Formula; Symmetry; Case; Theory; Remark; Result; lab value
Ag₂KSbS₄; I-42m, no. 121; -; vdW-DF-cx; -; "lattice parameter along the a axis 6.840 Å; unit-cell parameter c 8.388 Å"; a = 6.886, c = 8.438 Å (crystal structure determination)
B20 chromium monosilicide; -; -; rVV10; -; m_spin(Cr) 0.00 Bohr magnetons; -
lacunar spinel V₄GaSe₈; F-43m, no. 216; -; SCAN; -; calculated band gap 0.00 eV; band gap = 0.17 eV (cubic lacunar spinel, single crystal, 300 K, infrared reflectivity)
tetragonal TlS; I4/mcm; -; OFR2; -; atomic volume 25.7 Å3/atom; volume = 25.76 Å³/atom (diffraction)
antifluorite rubidium sulphide; -; -; vdW-DF2; -; atomic volume 41.1 Å3/atom; volume = 37.31 Å³/atom (diffraction)
zero-dimensional perovskite Cs4PbBr6; R-3c; -; r²SCAN; the highest of several in any direction; Γ-point LO phonon wavenumber 126 cm⁻¹; -
bixbyite scandia; -; on the r2SCAN structure; r²SCAN with independent particles and HSE06's gap; -; high-frequency dielectric constant 3.91; electronic permittivity = 4 (square of refractive index)
orthorhombic BaI2; Pnma; -; MS2; -; calculated band gap 3.80 eV; -
trirutile cobalt tantalate; -; -; PBE+U; -; m_spin(Co) 2.59 Bohr magnetons; -
zinc aluminate spinel; -; -; AM05; -; "second-order elastic constant C33 288 GPa; second-order elastic constant C44 140 GPa; second-order elastic constant C66 140 GPa"; C44 = 139 GPa (spinel, single crystal, 298 K, Brillouin scattering)
B2 IrY; -; -; BLYP; -; atomic volume 21.1 Å3/atom; volume = 19.65 Å³/atom (diffraction)
CaTi2O4-type magnesium chromite; -; -; PBE0; -; calculated band gap 4.77 eV; MgCr2O4 (Fd-3m): band gap = 2.98 eV (nanostructure)
barium magnesium fluoride; Cmc2₁, no. 36; -; revTPSS; -; atomic volume 14.8 Å3/atom; volume = 14.53 Å³/atom (250 K, diffraction)
BSb; F-43m; -; HSE; -; lattice parameter along the a axis 5.226 Å; -
holmium orthoferrite; Pnma, no. 62; -; GGA-PBEsol; 4f moments left out; m_spin(Fe) 3.42 Bohr magnetons; ordered moment = 4.6 μB (for Fe, 43 K)
Heusler InTiPd₂; -; -; MS2; -; m_spin(Ti) 0.00 Bohr magnetons; -
manganese tetraboride; P2₁/c, no. 14; -; revPBE; -; m_spin(Mn) 0.00 Bohr magnetons; -
L21 InHfPd₂; -; -; PET-OMat (a learned potential that was trained on PBE), at its own relaxed structure and not DFT's; -; atomic volume 17.9 Å3/atom; -
cubic vacancy-ordered double perovskite rubidium hexaiodotellurate; -; -; r²SCANh; -; atomic volume 45.1 Å3/atom; -
CdYb₂S₄ thiospinel; -; -; rVV10; -; atomic volume 25.2 Å3/atom; volume = 24.24 Å³/atom (diffraction)
Mg₁₀Si₃O₁₈H₄; Pnn2, no. 34; -; r²SCAN+D3; -; formation energy -2.75 eV/atom; Mg10Si3O18H4 (superhydrous B, Pnnm): formation enthalpy = -9328 kJ/mol, or -2.762 eV/atom (298 K, drop-solution calorimetry)
double perovskite WCaSr₂O₆; P2₁/c, no. 14; -; BEEF-vdW; -; "lattice parameter along the a axis 5.825 Å; length of lattice vector b 5.947 Å; unit-cell parameter c 10.148 Å; β angle 125.23 deg"; a = 5.77, b = 5.854 Å (powder X-ray diffraction, on the paper's own axes)
monoclinic zinc tungstate; -; -; PBE+U; -; high-frequency dielectric constant 5.10; -
dinickel boride; I4/mcm, no. 140; -; BEEF-vdW; -; "lattice parameter along the a axis 4.996 Å; unit-cell parameter c 4.289 Å"; a = 4.99, c = 4.244 Å (CuAl2 type)